First-principles data

formula & space group & system & method & remark & result & measured \\
\hline
Si3Ge2Sn & Imm2 & +2.4% biaxial strain in the (001) plane & B3PW91 & - & theoretical smallest direct gap 0.987 eV & - \\
FeS & P4/nmm & at 2 GPa & DFT-PBE & doubtful & volume 16.2 Å³ per atom & FeS (P4/nmm) at ambient pressure: volume = 16.98 Å³/atom (diffraction) \\
3C-SiC & F-43m & - & MACE-MPA-0 (machine-learned potential) & without LO-TO splitting & highest zone-center phonon 745 cm⁻¹ & highest zone-centre phonon = 797.5 cm⁻¹ (3C (zinc blende), 292 K, FTIR reflectance) \\
MoPt5 & Cm & +2% biaxial strain in the (001) plane & AM05 & - & density of states within about 0.2 eV of the Fermi level 0.947 states/eV per atom & - \\
WMo2VSeO7 & Cm & - & PBE+D3(BJ) & - & theoretical band gap 0.00 eV & - \\
rhombohedral Hg5S2Se2Te & R3m & - & Stillinger-Weber (force field) & - & lowest optical phonon at the zone centre (negative if imaginary) 25.29 cm⁻¹ & - \\
fergusonite LaNbO4 & C2/c & +1.5% biaxial strain in the (001) plane & CHGNet 0.3.0 (machine-learned potential) & - & volume 14.6 Å³ per atom & unstrained LaNbO4 (C2/c): volume = 13.95 Å³/atom (diffraction) \\
Ni2OF2 & P42/nmc & - & DFT-r2SCAN & - & magnetic moment 0.00 μB per atom & - \\
tetragonal Ni4SiGe3 & I4mm & - & MACE-MPA-0 (machine-learned potential) & - & elastic constant C44 56.93 GPa; Poisson's ratio (Hill average) 0.362; longitudinal speed of sound in a polycrystal 5.047 km/s; transverse speed of sound in a polycrystal 2.345 km/s; elastic Debye temperature 336.0 K & - \\
Pb2SO5 & C2/m & - & r2SCAN+rVV10 & - & volume 15.3 Å³ per atom & volume = 15.39 Å³/atom (diffraction) \\
rhombohedral TaVCN & R3m & - & DFT-PBE & - & density of states within about 0.2 eV of the Fermi level 0.440 states/eV per atom; mean Fermi velocity 4.592 10⁵ m/s & - \\
orthorhombic MgFe2P & Pnma & - & DFT-PBE & - & largest spin moment on one atom 1.790 μB & - \\
In2GaAlO6 & Cm & -3% biaxial strain in the (001) plane & DFT-PBEsol & - & volume 11.1 Å³ per atom & - \\
orthorhombic SrTiO3 & Amm2 & +2% equibiaxial strain in (010) & rigid-ion Morse (force field) & doubtful & energy relative to the unstrained cell 10.20 meV/atom; mean in-plane stress, positive in tension 6.561 GPa & - \\
CdGePCl & P3m1 & - & rev-vdW-DF2 & - & formation energy -0.05 eV per atom & - \\
Ruddlesden-Popper Sr2ZrO4 & I4/mmm & - & DFT-r2SCAN & - & theoretical band gap 3.70 eV & - \\